First-principles data

With HSE06 hybrid DFT, we obtain for Cs2AgCl4 (Cmmm, no. 65) a calculated energy band gap of 0.62 eV.
Calculations on TlSe-type TlS with DD-r2SCANH with spin-orbit coupling yield a calculated energy band gap of 1.17 eV. In experiments on it, the band gap is 0.94 eV (thermal gap from electrical transport).
Calculations on Sr2Pd (P-62m, no. 189) with r2SCAN meta-GGA yield a calculated energy band gap of 0.00 eV.
Calculations on TlBiCd2O6 (R3, no. 146) with HSE06 hybrid DFT yield a calculated energy band gap of 1.05 eV.
With DD-r2SCANH with spin-orbit coupling, we obtain for Te2S7 (C2, no. 5) a calculated energy band gap of 1.63 eV.
With HSE06 hybrid DFT, we obtain for K2CuNbSe4 (Fddd, no. 70) a calculated energy band gap of 2.51 eV.
Calculations on CsNbF6 (R-3, no. 148) with r2SCAN0 yield a calculated energy band gap of 9.08 eV.
With r2SCAN meta-GGA, we obtain for NaZnZr2F11 (C2/m, no. 12) a calculated energy band gap of 6.41 eV.